{"formula": "ThCu₄Au", "sg": "F4̄3m", "xc": "r2SCAN", "mass density [g cm⁻³]": 12.08, "energy above the convex hull of competing phases [meV/atom]": -8, "atomisation energy per atom [eV per atom]": 4.44, "total density of states (TDOS) at EF [per eV per atom]": 0.51}
{"formula": "monoclinic LaTaO4", "sg": "P21/c", "xc": "r2SCAN", "mass density [g cm⁻³]": 7.78, "energy above the convex hull of competing phases [meV/atom]": -54, "atomisation energy per atom [eV per atom]": 7.40}
{"formula": "HfNiB", "sg": "Pnma", "case": "(112) face, nonmagnetic calculation", "xc": "r2SCAN", "workfunction [eV]": 4.09}
{"formula": "Ni₈RuPt₇", "sg": "P4/mmm", "case": "hydrogen interstitial (Hᵢ)", "xc": "r2SCAN", "total magnetic moment of the cell with one extra H atom relative to the pristine cell [Bohr magnetons]": -1.01}
{"formula": "Na₂GaIO₆", "sg": "P2₁/c", "xc": "r2SCAN", "mass density [g cm⁻³]": 5.30, "atomisation energy per atom [eV per atom]": 3.62}
{"formula": "La₂Pt₂O₇", "sg": "Fd3̄m", "case": "nitrogen replacing oxygen (N_O)", "xc": "r2SCAN, against HSE06's band edges", "EC − ED [eV]": 1.84, "energy of the defect's acceptor level (E_VBM = 0) [eV]": 2.02, "deepest defect transition level, from the nearer of the VBM and CBM [eV]": 0.66, "photon energy at the acceptor emission maximum [eV]": 1.64, "classical capture barrier [eV]": 1.76}
{"formula": "HfNbO₄", "sg": "P2₁/c", "xc": "r2SCAN", "remark": "the magnetic order is undecided", "magnetization M [μB/atom]": 0.00}
{"formula": "Ti₂Co₃Si", "sg": "P6₃/mmc", "case": "(202̄1) face", "xc": "r2SCAN", "specific surface energy [J m-2]": 2.62}
{"formula": "Ag2W2O7", "sg": "P-1", "xc": "HSE06", "calculated energy gap [eV]": 2.86}
{"formula": "Ga₄Al₂O₉", "sg": "C2/m", "xc": "HSE06", "enthalpy of formation [eV per atom]": -2.34}
{"formula": "C49 HfSi2", "sg": "Cmcm", "xc": "r2SCAN", "magnetization M [μB/atom]": 0.00}
{"formula": "4H-AlN", "sg": "P63mc", "case": "(10-10) surface", "xc": "r2SCAN", "specific surface energy [J m-2]": 2.79}
{"formula": "CuZnGaO2(SO4)", "sg": "Cc", "case": "(010) surface", "xc": "r2SCAN", "specific surface energy [J m-2]": 0.61}
{"formula": "Rb₂TcO₄", "sg": "I4/mmm", "xc": "r2SCAN", "K0 [GPa]": 63}
{"formula": "Ca₃Pt₂", "sg": "P4/mbm", "xc": "r2SCAN", "K0 [GPa]": 59}
{"formula": "KNi₂P₄", "sg": "I4/mmm", "xc": "r2SCAN", "enthalpy of formation [eV per atom]": -0.48}
{"formula": "NaBa2BiSe", "sg": "P63/mmc", "xc": "r2SCAN", "magnetization M [μB/atom]": 0.00}
{"formula": "YNiGe₂", "sg": "Cmcm", "xc": "r2SCAN", "mass density [g cm⁻³]": 6.91, "energy above the convex hull of competing phases [meV/atom]": -16, "atomisation energy per atom [eV per atom]": 4.88, "total density of states (TDOS) at EF [per eV per atom]": 0.39}
{"formula": "TaNb₂Au₂C₂", "sg": "R3̄m", "case": "(0001) face", "xc": "r2SCAN", "r2SCAN E_ads(H₂O, molecular) [eV]": -0.28}
{"formula": "Ag₄HgGe₂S₇", "sg": "Cc", "xc": "r2SCAN+rVV10", "enthalpy of formation [eV per atom]": -0.28}
{"formula": "Gd₂YMg₂Si₃O₁₁N", "sg": "I4̄", "xc": "r2SCAN", "enthalpy of formation [eV per atom]": -3.21}
{"formula": "MgMo₃S₄", "sg": "P1", "xc": "r2SCAN", "mass density [g cm⁻³]": 5.06, "energy above the convex hull of competing phases [meV/atom]": -16, "atomisation energy per atom [eV per atom]": 4.79}
{"formula": "BaSrAl₂Ge₂N₆", "sg": "Pc", "xc": "HSE06", "calculated minimum direct energy gap [eV]": 4.16, "calculated energy gap including spin-orbit interaction [eV]": 4.13, "mass density [g cm⁻³]": 5.26, "energy above the convex hull of competing phases [meV/atom]": 16}
{"formula": "Ti₂BC", "sg": "Cmcm", "xc": "r2SCAN", "shear modulus of elasticity [GPa]": 175, "Young's modulus E [GPa]": 416}
{"formula": "cubic SrF₂", "sg": "Fm3̄m", "xc": "a hybrid's calculation of manganese's light (HSE06 ΔSCF on r2SCAN+U's structure, scaled to measurement)", "Mn²⁺ emission energy [eV]": 2.43}
{"formula": "Ta7N9", "sg": "Immm", "case": "(001) surface", "xc": "r2SCAN", "specific surface energy [J m-2]": 1.37}
{"formula": "Li₄₈MoO₂₂N", "sg": "Pm", "xc": "r2SCAN", "mass density [g cm⁻³]": 2.26, "energy above the convex hull of competing phases [meV/atom]": 200, "atomisation energy per atom [eV per atom]": 3.71}
{"formula": "SrCa(O₂)₂", "sg": "C2", "xc": "r2SCAN+rVV10", "magnetization M [μB/atom]": 0.00}
{"formula": "ZrZn₃", "sg": "Pm3̄m", "case": "(221) face", "xc": "r2SCAN", "workfunction [eV]": 3.94}
{"formula": "LiIr", "sg": "P6₃/mmc", "case": "face: (0 0 1)", "xc": "r2SCAN+rVV10", "weighted surface energy of the Wulff shape [J m-2]": 1.93, "fraction of the Wulff shape covered by the predominant {hkl} family [%]": 34, "Wulff shape flatness": 1.21, "elongation of the equilibrium crystal habit": 1, "equilibrium crystal shape (ECS) sphericity Ψ": 0.95, "E_form (5 nm NP) [eV per atom]": -0.001}
{"formula": "CeGeO₄", "sg": "I4₁/amd", "xc": "r2SCAN", "enthalpy of formation [eV per atom]": -2.73}
{"formula": "Co₉Ge", "sg": "P2₁/m", "xc": "r2SCAN", "enthalpy of formation [eV per atom]": 0.05}